Calculated properties

cubic VFe [Pm-3m, No. 221]; PBEsol; average volume per atom: 11 Å³/atom [experiment: volume = 12.32 Å³/atom (diffraction)]
trigonal B2Al4P5As [P3m1, No. 156], +1.5% biaxial strain in the (0001) plane; MS2; calculated energy band gap: 1.1 eV
rhombohedral TiZnLu2O6 [R-3, No. 148], on the lattice of La2ZnTiO6; r2SCAN (remark: without LO-TO splitting); ω_max(Γ): 664 cm^-1
Hf4GaAlN2 [P-6m2]; r2SCAN+SOC; ΔEf: -1.2 eV per atom
HfZrSi2O8 [I-4], +2.4% biaxial strain in the (001) plane; PET-OMat-S (machine-learned potential); strain energy per atom: 16.36 meV per atom; mean in-plane stress σ∥ (positive = tensile): 10.54 GPa
tetragonal Co2MgB2 [I4/mmm, No. 139]; PBEsol; frequency of the lowest Γ-point optical mode (negative values denote imaginary frequencies): 246.8 cm^-1; ab-plane electron-phonon resistivity at 300 K: 9.718 μΩ·cm; c-axis resistivity due to electron-phonon scattering at 300 K: 20.39 μΩ·cm; λ: 0.140; average distance an electron travels between collisions at 300 K: 21.00 nm
tetragonal AlCu2Nb3 [P4/mmm, No. 123]; PET-OMat-S (machine-learned potential); bulk elastic modulus: 153 GPa
SrYCuSe3 [Cmcm]; HSE06; ΔEf: -1.8 eV per atom
NbPt2 [I4/mmm]; PET-MAD-S 1.6 (machine-learned potential); average volume per atom: 16 Å³/atom [experiment: NbPt2 (Immm): volume = 15.60 Å³/atom (diffraction)]
monoclinic CdSrH2O2F2 [Pm, No. 6]; r2SCAN; CBM effective mass: 0.48 m₀
rhombohedral Ga5As2Sb3 [R3m, No. 160]; r2SCAN; average volume per atom: 26 Å³/atom
monoclinic NbTlO4 [P2/c, No. 13]; PBEsol (remark: without LO-TO splitting); ω_max(Γ): 756 cm^-1